1. Mn2Co4SiB (space group P4/mmm): r²SCAN maximum atomic magnetic moment μ_max 2.93 Bohr magnetons, J_s 1.29 T, magnitude of the spin polarization at the Fermi level 90 %, magnetic energy difference ΔE = E_other − E_FM (lowest-energy other order) 83 meV per magnetic atom
2. KMnSb (space group P4/nmm): GGA-PBE maximum atomic magnetic moment μ_max 3.90 Bohr magnetons, J_s 0.00 T, magnetic energy difference ΔE = E_other − E_FM (lowest-energy other order) -347 meV per magnetic atom [lab value: ordered moment = 4 μB (for Mn, give or take 0.1, at 11 K, by neutron diffraction, on a powder)]
3. FeKS₂ (space group C2/c): r²SCAN maximum atomic magnetic moment μ_max 3.24 Bohr magnetons, J_s 0.00 T [lab value: ordered moment = 2.43 μB (for Fe, moment 13 deg from chain axis)]
4. AlMnNi (space group P4/mmm): r²SCAN maximum atomic magnetic moment μ_max 3.76 Bohr magnetons, J_s 0.00 T, magnitude of the spin polarization at the Fermi level 0.0 %, magnetic energy difference ΔE = E_other − E_FM (lowest-energy other order) -4.9 meV per magnetic atom
5. MnN₂Si (space group Pna2₁): r²SCAN maximum atomic magnetic moment μ_max 3.86 Bohr magnetons, J_s 0.00 T, magnetic energy difference ΔE = E_other − E_FM (lowest-energy other order) -264 meV per magnetic atom